Simulation summary

| Compound | Space group | System | experimental value | Method | Remark | Result |
|---|---|---|---|---|---|---|
| CoMnB | Fmmm | - | - | HSE06 hybrid DFT | - | electronic DOS in a window of about ±0.4 eV centered on the Fermi energy 0.189 states/eV per atom; spin polarization near the Fermi level -0.05 %; max. atomic spin moment m_s 3.521 Bohr magnetons |
| Al₂S₃ (aluminium sulphide) | I4₁md | - | Al2S3 (P61): formation enthalpy = -172.9 kcal/mol, or -1.5 eV/atom (298 K, combustion microbomb calorimetry) | r2SCAN meta-GGA | - | ΔE_f -1.25 eV per atom |
| Nb₃Fe | C2/m | - | - | BEEF-vdW | - | magnetization M 0.14 μB per atom |
| NbW4Mo | C2/m | at 2 GPa | - | v2-sregTM | - | electronic DOS in a window of about ±0.2 eV centered on the Fermi energy 0.393 states/eV per atom |
| CdZn3S3Se | R3m | - | - | DFT (PBEsol) | doubtful | average ε_∞ 6.487; directionally averaged long-wavelength refractive index 2.547 |
| Ag₂HgGeTe₄ | I4̄ | +1.5% equibiaxial strain in (001) | - | r2SCAN meta-GGA | - | a 6.518 Å; cell length c 12.28 Å; theoretical density 6.365 g/cm³; mean nearest-neighbor separation 2.700 Å; d_min(Ge–first shell) 2.629 Å; first-shell Ge bond distance (max.) 2.629 Å |
| K₂YBiS₄ | P2/m | - | - | r2SCAN+D3(BJ) | doubtful | orientationally averaged effective hole mass (harmonic average) 0.920 m₀ |
| LaMnSi | P4/nmm | - | ordered moment = 3.27 μB (for Mn, at 1.4 K, by neutron diffraction, on a polycrystal) | DFT-LDA | - | electronic DOS in a window of about ±0.2 eV centered on the Fermi energy 0.752 states/eV per atom; spin polarization near the Fermi level -43.15 %; max. atomic spin moment m_s 1.860 Bohr magnetons |
| Li2ZnSc2Se4S | Cm | - | - | DFT (PBEsol) | - | cell volume per atom 24.3 Å^3/atom |
| SrY2F8 | C2/m | -1.5% uniaxial strain along [001] | - | rev-vdW-DF2 | - | cell volume per atom 13.3 Å^3/atom |
| Cu₂GeSSe₂ | Imm2 | - | - | DFT (PBEsol) | without LO-TO splitting | maximum zone-center phonon frequency (no LO-TO splitting) 295 cm-1 |
| PtNi₂Ga | P4/mmm | - | - | HSEsol | - | theoretical energy band gap 0.00 eV |